At the r2SCAN level, orthorhombic Al1 Ga1 S3 (Pnma, orthorhombic) shows a cell volume per atom of 20.9 Å³/atom.
At the PBEsol level, rhombohedral Sn4 Ti6 Zr1 (R-3m, rhombohedral) shows a cell volume per atom of 18.7 Å³/atom.
At the GAM level, InBi (F-43m) shows a cell volume per atom of 43.9 Å³/atom. In the lab, InBi (P4/nmm) shows a volume of 29.88 Å³/atom (diffraction).
At the PBEsol level, monoclinic Ga1 In2 Te3 (C2/m, monoclinic) shows a cell volume per atom of 27.7 Å³/atom.
According to HISS, monoclinic Bi1 P1 Pd4 (Cm, monoclinic) has a cell volume per atom of 16.8 Å³/atom.
At the SOGGA level, tetragonal Si2 Te2 Ti1 Zr1 (P4mm, tetragonal) shows a cell volume per atom of 19.1 Å³/atom.
At the PBEsol level, SrRuO3 (Imma) shows a cell volume per atom of 11.9 Å³/atom. In experiments on SrRuO3 (Pnma), the volume is 12.08 Å³/atom (diffraction).
At the rVV10 level, AsP (C2/m) shows a cell volume per atom of 22.2 Å³/atom.
According to MACE-MPA-0 (machine-learned potential), orthorhombic Au5 Ga1 Sc6 (Cmmm, orthorhombic) has a cell volume per atom of 19.7 Å³/atom.
According to HSE06, orthorhombic lithium metathiogermanate (Imm2, orthorhombic) has a cell volume per atom of 20.1 Å³/atom.
At the r2SCAN level, monoclinic Cu2 Hg1 Se3 Sn1 Te1 (Cm, monoclinic) shows a cell volume per atom of 26.1 Å³/atom.
According to r2SCAN, SrSnF6 (R-3m) has a cell volume per atom of 13.7 Å³/atom.
According to PBEsol, monoclinic ordered HfTe0.75Se0.25 (C2, monoclinic) has a cell volume per atom of 21.8 Å³/atom.
At the PBEsol level, Ba3ZnInGe2 (C2/c) shows a cell volume per atom of 31.5 Å³/atom.
At the MACE-MPA-0 (machine-learned potential) level, triclinic Cd3 Hg1 Mg2 O6 (P1, triclinic) shows a cell volume per atom of 15.4 Å³/atom.
According to PBEsol, LaSc5Al4 (P4/mmm) has a cell volume per atom of 20.7 Å³/atom.